DFT results

* Ba2CdH6 (space group I4/mmm), neutral missing H atom (12-fold site), 45-atom supercell: DD-RSH-CAM computed maximum gap around the Fermi energy 1.740 eV, computed HOMO-LUMO gap 0.895 eV, total magnetic moment per cell 1 μB, largest atomic spin magnetic moment 0.036 μB
* BeP2 (space group P21/c), neutral H interstitial, 24-atom cell: HSE06 computed maximum gap around the Fermi energy 1.525 eV, computed HOMO-LUMO gap 0.000 eV
* AgHg2I5 (space group P1), neutral Hg on the Ag site, 32-atom supercell: HSE06 computed maximum gap around the Fermi energy 1.823 eV, computed HOMO-LUMO gap 0.000 eV
* ordered AlP0.5As0.25Sb0.25 (space group P3m1): M11 computed maximum gap around the Fermi energy 5.465 eV, computed HOMO-LUMO gap 5.465 eV
* ordered Sc0.4Ga0.2Al0.4N (space group R-3m), In incorporated on the Ga sublattice, 1 of 4 replaced: LDA computed maximum gap around the Fermi energy 1.142 eV, computed HOMO-LUMO gap 1.142 eV
* Na5CuO2Te (space group P4/mmm), neutral missing Na atom (14-fold site), 36-atom supercell: HSE06 computed maximum gap around the Fermi energy 2.711 eV, computed HOMO-LUMO gap 0.000 eV, total magnetic moment per cell 1 μB, largest atomic spin magnetic moment 0.139 μB
* α-AgGaO2 (space group R-3m), W incorporated on the Ga sublattice, 1 of 7 replaced: PBEsol (remark: doubtful: the moment doesn't fit the electron count, so bands are partly filled on this k-mesh) computed maximum gap around the Fermi energy 0.616 eV, computed HOMO-LUMO gap 0.000 eV; vs experiment: undoped AgGaO2 (α, delafossite, R-3m): band gap 2.38 eV
* zincblende MgTe, Br incorporated on the Te sublattice, 1 of 27 replaced: r²SCAN+D3(BJ)-ATM computed maximum gap around the Fermi energy 2.858 eV, computed HOMO-LUMO gap 0.000 eV; vs experiment: undoped MgTe (F-43m): band gap 3.5 eV (quoted in the Experimental column of Table 1)
* Al5Sb3Te3 (space group Pm), P incorporated on the Te sublattice (2-fold site), 1 of 9 replaced: HSE06 computed maximum gap around the Fermi energy 1.228 eV, computed HOMO-LUMO gap 1.228 eV, total magnetic moment per cell 1 μB, largest atomic spin magnetic moment 0.430 μB
* ordered In0.25Ga0.625Al0.125P (space group P3m1): PBE0 computed maximum gap around the Fermi energy 2.329 eV, computed HOMO-LUMO gap 2.329 eV
* KICl2 (space group C2/c), neutral missing I atom, 32-atom supercell: HSE06 computed maximum gap around the Fermi energy 3.100 eV, computed HOMO-LUMO gap 0.067 eV, largest atomic spin magnetic moment 0.135 μB
* AuGaS2 (space group R-3m), As incorporated on the S sublattice, 1 of 14 replaced: HSE06 computed maximum gap around the Fermi energy 1.148 eV, computed HOMO-LUMO gap 0.000 eV